Compound	Symmetry	System	Theory	Volume [Å³ per atom]	lab value
ZrTiZn	P4/nmm	-	r2SCAN-L	18.1	-
ScInGaAl3P6	P3	-	r2SCAN-L	22.1	-
KSnH	Ama2	-	PBEsol	26.7	-
Ga3AlP2As2	Fmm2	-	r2SCANh	21.4	-
TaTi3C4	Cmmm	-	PBEsol	10.2	-
Pt2Pd3	I4/mmm	(110) plane strained biaxially by +1.5%	PBEsol	14.8	-
ordered Sn0.125Si0.875	Cm	-	r²SCAN	21.7	-
Ag4CaP2	R-3m	-	TM	18.1	-
Cu2Ga2SeTe3	C2	(001) plane strained biaxially by -2.4%	r2SCAN+SOC	25.2	-
Fe2P-type Pd2Si	-	-	HSE06	14.0	volume = 13.94 Å³/atom (diffraction)
TiAu4	I4/m	(110) plane strained biaxially by +2.4%	HSE06	17.2	-
Si5CGe4	I-4m2	P = 6 GPa	HSE06	17.7	-